Simulation summary

formula; space group; case; method; remark; result; experiment
KCoO2; P4/nmm; -; PET-OMat-S (machine-learned potential); "not the ground state; without LO-TO splitting"; highest zone-center phonon 745 cm⁻¹; -
BaAuInGa2; Imm2; -; r²SCAN-L; doubtful: it includes the strain energy of another functional's geometry; formation energy -0.5 eV per atom; -
Au4SbSr; F-43m; -; PET-OMat-S (machine-learned potential); -; "longitudinal speed of sound in a polycrystal 2.917 km/s; transverse speed of sound in a polycrystal 1.220 km/s; elastic Debye temperature 146.1 K"; -
C4MoNbTi6; R3m; -; DFT-r2SCAN; -; density of states within about 0.4 eV of the Fermi level 0.687 states/eV per atom; -
Ca2In3GaTe8; Pm; +3.6% biaxial strain in the (010) plane, other dimensions held; DFT-PBEsol; -; lowest optical phonon at the zone centre (negative if imaginary) 18.00 cm⁻¹; -
layered LiNbO2; -; +1.6% biaxial strain in the (11-20) plane; DFT-r2SCAN; -; volume 10 Å³ per atom; unstrained LiNbO2 (P63/mmc): volume = 9.66 Å³/atom (diffraction)
NbW2Ir3; P4/mmm; -; PET-OMat-S (machine-learned potential); -; "shear modulus (Hill average) 155.9 GPa; Young's modulus (Hill average) 398.4 GPa; elastic constant C11 584.6 GPa; elastic constant C12 99.20 GPa; elastic constant C13 200.2 GPa; elastic constant C33 527.5 GPa"; -
Ge2Sn; I41/amd; -; HLE17; -; density of states within about 0.2 eV of the Fermi level 0.048 states/eV per atom; -
In3Ru2Ti3; P-62m; -; DFT-PBEsol; -; phonon-limited resistivity at 300 K 72 μΩ cm; -
Pb2SeTe; Pmc21; -; DFT (LDA); doubtful: it includes the strain energy of another functional's geometry; formation energy -0.3 eV per atom; -
GaI6In2Na; R-3; -; DFT-PBEsol; -; volume 37 Å³ per atom; -
Nb3TaV; Cm; -; DFT-r2SCAN; -; "mean distance from Nb to its 8 nearest neighbours 2.820 Å; mean distance from V to its 8 nearest neighbours 2.772 Å"; -